- Cs2NaBiCl6 [Fm-3m]: G0W0 with spin-orbit coupling calculated E_gap 5.21 eV; vs experiment: optical gap = 3.42 eV (UV-vis absorption)
- cesium lanthanum beryllium nitride (CsLaBe4N4) [P4/mbm, no. 127]: HSE06 calculated E_gap 1.83 eV
- ErSF [P4/nmm, no. 129]: r2SCAN (remark: 4f levels left out) calculated E_gap 1.74 eV
- silver magnesium fluoride (Ag2MgF4) [I4/mmm, no. 139]: HSE06 calculated E_gap 3.42 eV
- potassium lanthanum beryllium oxide (KLaBe3O5) [P321, no. 150]: r2SCAN+rVV10 calculated E_gap 0.64 eV
- La5Si3N9 [Cmce, no. 64]: HSE06 calculated E_gap 2.92 eV
- lithium copper oxide (LiCuO2) [Cmme, no. 67]: DD-r2SCANH with spin-orbit coupling calculated E_gap 2.39 eV
- Li5O2(OH) [P2_1, no. 4]: r2SCAN calculated E_gap 5.09 eV
- Tl2AlBO4 [R3, no. 146]: HSE06 calculated E_gap 3.83 eV
- thallium strontium tantalum oxide (Tl2SrTa2O7) [I4/mmm, no. 139]: r2SCAN calculated E_gap 2.28 eV
- BiSCl [Pnma]: DD-r2SCANH with spin-orbit coupling calculated E_gap 2.08 eV; vs experiment: band gap = 1.89 eV (SbSI type)
- Sr-Pd-Pb compound SrPdPb [Pnma, no. 62]: r2SCAN calculated E_gap 0.00 eV